We ran B3LYP on Pb5Ge3O11 (space group #143) and found that its isotropic modulus of rigidity is 19.7 GPa, its aggregate Young's modulus is 47.9 GPa, its ν (polycrystalline) is 0.220, its elastic modulus C11 is 60.2 GPa, its elastic modulus C12 is 21.3 GPa and its elastic modulus C13 is 9.1 GPa. Experimentally, Pb5Ge3O11 (P3) has a shear modulus of 23.91 GPa (trigonal, single crystal, 298 K, Hill average of single-crystal constants, adiabatic, resonance), a Poisson's ratio of 0.248 (trigonal, single crystal, 298 K, Hill average of single-crystal constants, adiabatic, resonance), a C11 of 68 GPa (298 K, ultrasonic), a C12 of 25.7 GPa (298 K, ultrasonic) and a C13 of 17.9 GPa (298 K, ultrasonic pulse superposition).

When sperrylite (PtAs2) is calculated with vdW-DF3-opt2, the isotropic modulus of rigidity is 86.9 GPa, the aggregate Young's modulus is 217 GPa, the ν (polycrystalline) is 0.246, the elastic modulus C11 is 302 GPa, the elastic modulus C12 is 62.1 GPa and the elastic modulus C13 is 62.1 GPa.

When α-Li2IrO3 is calculated with revPBE, the isotropic modulus of rigidity is 52.9 GPa, the aggregate Young's modulus is 137 GPa, the ν (polycrystalline) is 0.294, the elastic modulus C11 is 214 GPa, the elastic modulus C12 is 79.0 GPa and the elastic modulus C13 is 66.6 GPa.

When BeAl2O4 (space group Pnma) is calculated with BLYP, the isotropic modulus of rigidity is 141 GPa, the aggregate Young's modulus is 344 GPa, the ν (polycrystalline) is 0.222, the elastic modulus C11 is 390 GPa, the elastic modulus C12 is 112 GPa and the elastic modulus C13 is 90.0 GPa. Measurements on it find a shear modulus of 160 GPa (chrysoberyl, single crystal, 298 K, isotropic average), a Young's modulus of 446 GPa and a Poisson's ratio of 0.3.

When KTP-type RbTiO(PO4) is calculated with r²SCAN+D3, the isotropic modulus of rigidity is 56.7 GPa, the aggregate Young's modulus is 141 GPa, the ν (polycrystalline) is 0.245, the elastic modulus C11 is 172 GPa, the elastic modulus C12 is 45.1 GPa and the elastic modulus C13 is 50.7 GPa.

We ran r²SCAN+rVV10 on BN (space group F-43m) and found that its isotropic modulus of rigidity is 405 GPa, its aggregate Young's modulus is 905 GPa, its ν (polycrystalline) is 0.118, its elastic modulus C11 is 825 GPa, its elastic modulus C12 is 179 GPa and its elastic modulus C13 is 179 GPa. In the lab, BN (F-43m) shows a shear modulus of 409 GPa (cubic, isotropic average), a Young's modulus of 909 GPa (cubic, polycrystal, 298 K), a Poisson's ratio of 0.12 (single crystal, dense-aggregate value from single-crystal elastic constants), a C11 of 820 GPa (cubic, 298 K) and a C12 of 190 GPa (cubic, 298 K).

We ran HSE06+D3 on rock-salt LiBr and found that its isotropic modulus of rigidity is 22.8 GPa, its aggregate Young's modulus is 55.3 GPa, its ν (polycrystalline) is 0.212, its elastic modulus C11 is 60.4 GPa, its elastic modulus C12 is 17.8 GPa and its elastic modulus C13 is 17.8 GPa. When it is measured, the shear modulus is 15.06 GPa (rock salt, 295 K, Hill average of single-crystal elastic constants, ultrasonic pulse), the Young's modulus is 37.67 GPa (NaCl structure, polycrystal, 298 K, Voigt-Reuss-Hill average of single-crystal constants, from single-crystal elastic constants), the Poisson's ratio is 0.267 (single crystal, 300 K), the C11 is 39.37 GPa (NaCl structure, single crystal, 298 K, adiabatic, ultrasonic) and the C12 is 18.7 GPa (300 K).

When cubic Laves phase NbCr2 is calculated with SCAN, the isotropic modulus of rigidity is 53.1 GPa, the aggregate Young's modulus is 149 GPa, the ν (polycrystalline) is 0.400, the elastic modulus C11 is 300 GPa, the elastic modulus C12 is 222 GPa and the elastic modulus C13 is 222 GPa. Experimentally, it has a shear modulus of 79.6 GPa (experiment quoted from Chu et al. 1995), a Young's modulus of 214.8 GPa (experiment quoted from Thoma et al. 1997) and a Poisson's ratio of 0.34 (experiment quoted from Chu et al. 1995).

We ran B3LYP on NaCl-type SrO and found that its isotropic modulus of rigidity is 57.6 GPa, its aggregate Young's modulus is 142 GPa, its ν (polycrystalline) is 0.232, its elastic modulus C11 is 164 GPa, its elastic modulus C12 is 50.3 GPa and its elastic modulus C13 is 50.3 GPa. Experiment gives it a shear modulus of 58.7 GPa (300 K, Hill average of single-crystal elastic constants), a Young's modulus of 143 GPa (cubic, 293 K, polycrystal average from single-crystal data), a Poisson's ratio of 0.212 (rock salt, single crystal, 300 K, Hill average from single-crystal constants, ultrasonic pulse), a C11 of 160.1 GPa (cubic, single crystal, 300 K) and a C12 of 43.5 GPa (cubic, single crystal, 300 K).

When B4C (space group #8) is calculated with HSE06+D3, the isotropic modulus of rigidity is 217 GPa, the aggregate Young's modulus is 508 GPa and the ν (polycrystalline) is 0.171. In the lab, B4C (R-3m) shows a Poisson's ratio of 0.162 (ceramic). In the lab, B4C (phase not stated) shows a shear modulus of 190 GPa (ceramic, 298 K, dense single-phase). In the lab, B4C (rhombohedral, R-3m) shows a Young's modulus of 450 GPa (293 K).

When rock-salt KCl (space group #225) is calculated with r²SCAN+rVV10, the isotropic modulus of rigidity is 11.0 GPa, the aggregate Young's modulus is 28.0 GPa, the ν (polycrystalline) is 0.278, the elastic modulus C11 is 52.4 GPa, the elastic modulus C12 is 5.4 GPa and the elastic modulus C13 is 5.4 GPa. Measurements on KCl (Fm-3m) find a shear modulus of 10.2 GPa (polycrystal, 99% dense), a Young's modulus of 24.1 GPa, a Poisson's ratio of 0.278 (rock salt, 295 K, Hill average from single-crystal elastic constants, ultrasonic pulse), a C11 of 40.5 GPa (B1, single crystal, 298 K, adiabatic) and a C12 of 6.9 GPa (295 K).

When Ba4Ru3O10 (space group #64) is calculated with r²SCAN+D4, the isotropic modulus of rigidity is 49.9 GPa, the aggregate Young's modulus is 130 GPa, the ν (polycrystalline) is 0.304, the elastic modulus C11 is 188 GPa, the elastic modulus C12 is 78.0 GPa and the elastic modulus C13 is 70.0 GPa.

When zhangpeishanite (BaClF) is calculated with PBE0, the isotropic modulus of rigidity is 19.5 GPa, the aggregate Young's modulus is 50.8 GPa, the ν (polycrystalline) is 0.305, the elastic modulus C11 is 72.5 GPa, the elastic modulus C12 is 23.2 GPa and the elastic modulus C13 is 34.4 GPa. When BaClF (P4/nmm) is measured, the C11 is 71.9 GPa (sound velocities), the C12 is 28.2 GPa (sound velocities) and the C13 is 31.9 GPa (sound velocities).

When YIG (Y3Fe5O12) is calculated with r²SCAN+U, the isotropic modulus of rigidity is 76.5 GPa, the aggregate Young's modulus is 199 GPa, the ν (polycrystalline) is 0.299, the elastic modulus C11 is 269 GPa, the elastic modulus C12 is 113 GPa and the elastic modulus C13 is 113 GPa. When it is measured, the shear modulus is 78.33 GPa (garnet, 293 K, Hill average of single-crystal elastic constants, ultrasonic pulse), the Young's modulus is 200.6 GPa (garnet, 298 K, Hill average of single-crystal stiffnesses), the Poisson's ratio is 0.294 (garnet, 293 K, Hill average of single-crystal elastic constants, ultrasonic pulse), the C11 is 269 GPa (single crystal) and the C12 is 110.6 GPa (garnet, 298 K).

When siderite (FeCO3) (space group R-3c) is calculated with HSE06+D3 (remark: D3 may have made this false), the isotropic modulus of rigidity is 47.8 GPa, the aggregate Young's modulus is 127 GPa, the ν (polycrystalline) is 0.333, the elastic modulus C11 is 235 GPa, the elastic modulus C12 is 124 GPa and the elastic modulus C13 is 83.2 GPa. As measured, FeCO3 (R-3c) has a shear modulus of 51 GPa (siderite, isotropic polycrystalline average), a Poisson's ratio of 0.32 (siderite, isotropic polycrystal average), a C11 of 229 GPa (by Brillouin spectroscopy), a C12 of 112 GPa (by Brillouin spectroscopy) and a C13 of 75 GPa (by Brillouin spectroscopy). As measured, FeCO3 (siderite, R-3c) has a Young's modulus of 125 GPa (film, 298 K, average, polycrystalline corrosion scale grown on carbon steel, Vickers micro-indentation).

When diamond cubic Si (space group #227) is calculated with vdW-DF-cx, the isotropic modulus of rigidity is 61.8 GPa, the aggregate Young's modulus is 152 GPa, the ν (polycrystalline) is 0.227, the elastic modulus C11 is 155 GPa, the elastic modulus C12 is 61.3 GPa and the elastic modulus C13 is 61.3 GPa. In the lab, it shows a shear modulus of 66.5 GPa, a Young's modulus of 179 GPa (diamond cubic, 298 K), a Poisson's ratio of 0.279, a C11 of 166 GPa (single crystal, 300 K), a C12 of 64 GPa (single crystal, 300 K) and a C13 of 67.4 GPa (single crystal, sample axes, axes 1 and 2 not cube axes, laser ultrasonics group velocity).

When CoBr2 (space group #164) is calculated with r2SCAN, the isotropic modulus of rigidity is 9.23 GPa, the aggregate Young's modulus is 24.0 GPa, the ν (polycrystalline) is 0.300, the elastic modulus C11 is 67.8 GPa, the elastic modulus C12 is 24.9 GPa and the elastic modulus C13 is 3.7 GPa.

When hcp Tc (space group #194) is calculated with BEEF-vdW, the isotropic modulus of rigidity is 132 GPa, the aggregate Young's modulus is 343 GPa, the ν (polycrystalline) is 0.302, the elastic modulus C11 is 470 GPa, the elastic modulus C12 is 221 GPa and the elastic modulus C13 is 169 GPa. Experiment gives it a shear modulus of 123 GPa (hcp, polycrystal, 298 K), a Young's modulus of 322 GPa (hcp) and a Poisson's ratio of 0.31 (hcp).

When C15 ZrCr2 (space group Fd-3m) is calculated with revPBE+D3, the isotropic modulus of rigidity is 59.8 GPa, the aggregate Young's modulus is 163 GPa, the ν (polycrystalline) is 0.360, the elastic modulus C11 is 267 GPa, the elastic modulus C12 is 157 GPa and the elastic modulus C13 is 157 GPa.

We ran vdW-DF2 on karrooite (MgTi2O5) (space group Cmcm) and found that its isotropic modulus of rigidity is 69.6 GPa, its aggregate Young's modulus is 181 GPa, its ν (polycrystalline) is 0.302, its elastic modulus C11 is 286 GPa, its elastic modulus C12 is 136 GPa and its elastic modulus C13 is 98.6 GPa. Experimentally, it has a Young's modulus of 250 GPa (298 K).

We ran PBE0 on skutterudite LaRu4Sb12 and found that its isotropic modulus of rigidity is 56.3 GPa, its aggregate Young's modulus is 145 GPa, its ν (polycrystalline) is 0.284, its elastic modulus C11 is 225 GPa, its elastic modulus C12 is 55.2 GPa and its elastic modulus C13 is 55.2 GPa. In the lab, it shows a C11 of 167.6 GPa (single crystal, 77 K, ultrasound).

We ran vdW-DF3-opt2 on KF (space group Fm-3m) and found that its isotropic modulus of rigidity is 18.8 GPa, its aggregate Young's modulus is 47.7 GPa, its ν (polycrystalline) is 0.268, its elastic modulus C11 is 77.1 GPa, its elastic modulus C12 is 12.9 GPa and its elastic modulus C13 is 12.9 GPa. In the lab, it shows a shear modulus of 16 GPa, a Young's modulus of 41 GPa, a Poisson's ratio of 0.275 (NaCl structure, polycrystal, 298 K, Voigt-Reuss-Hill average of single-crystal constants, from single-crystal elastic constants), a C11 of 65 GPa (cubic, single crystal, 298 K) and a C12 of 14.9 GPa (rock salt, single crystal).

When orthorhombic CsPbBr3 (space group Pnma) is calculated with PBEsol, the isotropic modulus of rigidity is 6.81 GPa, the aggregate Young's modulus is 18.2 GPa, the ν (polycrystalline) is 0.339, the elastic modulus C11 is 30.2 GPa, the elastic modulus C12 is 11.8 GPa and the elastic modulus C13 is 17.8 GPa. In experiments on it, the Young's modulus is 15.8 GPa.

When cubic Y2O3 is calculated with vdW-DF3-opt2, the isotropic modulus of rigidity is 65.1 GPa, the aggregate Young's modulus is 170 GPa, the ν (polycrystalline) is 0.306, the elastic modulus C11 is 216 GPa, the elastic modulus C12 is 111 GPa and the elastic modulus C13 is 111 GPa. Experiment gives it a shear modulus of 66.3 GPa (single crystal, 295 K, Brillouin spectroscopy), a Young's modulus of 173 GPa, a Poisson's ratio of 0.29 (Raytran commercial grade), a C11 of 233 GPa (cubic, single crystal, 298 K) and a C12 of 112.4 GPa (single crystal, 295 K, Brillouin spectroscopy).